Simulation summary

PBE+D3(BJ) predicts that trigonal ordered In0.75Ga0.25Se0.5S0.5 (No. 156) (remark: doubtful) has an average high-frequency dielectric constant of 7.853. HSE06@PBE predicts that a sheet of GaTe (+6% uniaxial strain in its plane, at right angles to a shortest lattice vector, other dimensions held) has a valence band maximum below the vacuum level of 5.56 eV. GGA-PBEsol gives orthorhombic ordered SrHf0.5Zr0.5O3 (No. 38) a ΔE_f of -3.38 eV per atom. PET-OMat-S (machine-learned potential) predicts that orthorhombic ordered Si0.375Ge0.625 (No. 25) (+1.5% biaxial strain in the (100) plane) has a lowest Γ-point phonon frequency excluding acoustic modes (imaginary reported as negative) of 82.57 cm⁻¹. GGA-PBE predicts that hexagonal ordered Sn1.5Ge1.5N4 (No. 174) (+3% biaxial strain in the (0001) plane, other dimensions held) (remark: doubtful: the gap is so narrow that the bands may be crossed or inverted) has a calculated minimum direct band gap of 0.042 eV. GGA-PBE predicts that Heusler LiAg2In (Fm-3m) has a cell volume per atom of 18.4 Å^3/atom. When it is measured, the volume is 17.72 Å³/atom (diffraction). GGA-PBEsol gives BaSrRu2O6 (Amm2) a ΔE_f of -1.84 eV per atom. PBE+D3(BJ) gives orthorhombic palladium disulfide (No. 61) (+1% biaxial strain in the (001) plane) a calculated energy band gap of 0.00 eV. When unstrained PdS2 (Pbca) is measured, the band gap is 0.8 eV (powder, upper end of quoted experimental range 0.7-0.8 eV).